Computed values

formula  symmetry  system  method  remark  result  expt.
D022 niobium trialuminide  -  -  PBEsol  -  bulk modulus B 134 GPa  -
AlGaN$_2$  No. 156  (11$\bar{2}$0)-plane biaxial strain: +2%  PBEsol  -  theoretical lowest direct band-gap energy E$_{dir}$ 2.438 eV  -
α-aluminium hydride  -  +1.5% equibiaxial strain in (0001), other strain components zero  GW (G₀W₀@PBE)  -  theoretical energy gap 4.42 eV  unstrained AlH3 (R-3c): optical gap 3.72 eV (powder, UV-vis diffuse reflectance absorption edge)
VNbN2  P-6m2  -  PBEsol  -  intrinsic resistivity at 300 K 19.5 μΩ·cm  -
L12 ScAl3  Pm-3m  +2.4% biaxial strain in the (111) plane  AM05  -  electronic density of states near the Fermi level (within about 0.2 eV) 0.349 states/eV per atom; Fermi velocity averaged over the Fermi surface 6.697 10⁵ m/s; Drude plasma energy ħω_p averaged over directions 5.662 eV; ħω_p,ab 5.647 eV; Drude plasma energy ħω_p along the c axis 5.692 eV; direction-averaged ρλ 13.01 10⁻¹⁶ Ω m²  -
Rh2CuAl  Pmm2  -  r2SCAN  -  mean atomic volume 13.2 Å^3/atom  -
Li$_2$N$_2$Si  No. 139  -  r2SCAN  -  mean atomic volume 13.7 Å^3/atom  -
C$_3$Sb$_4$  No. 166  -  PBEsol  without LO-TO splitting  highest optical phonon frequency at Γ 552 cm-1  -
rock-salt scandium(III) nitride  -  under 1.5 GPa pressure  PBE  -  electronic density of states near the Fermi level (within about 0.2 eV) 0.024 states/eV per atom  -
InP$_3$ (indium triphosphide)  No. 166  -  PBE+rVV10L  -  electronic density of states near the Fermi level (within about 0.2 eV) 0.130 states/eV per atom  -
B2 osmium monosilicide  -  -  PBE  -  mean atomic volume 12.9 Å^3/atom  OsSi (P213): volume 13.22 Å³/atom (diffraction)
cubic boron nitride  -  uniaxial strain ε = -1.2% along [110]  PBEsol  without LO-TO splitting  highest optical phonon frequency at Γ 1080 cm-1  unstrained BN (zinc blende (cubic), F-43m): highest zone-centre phonon 1056 cm⁻¹ (Raman scattering)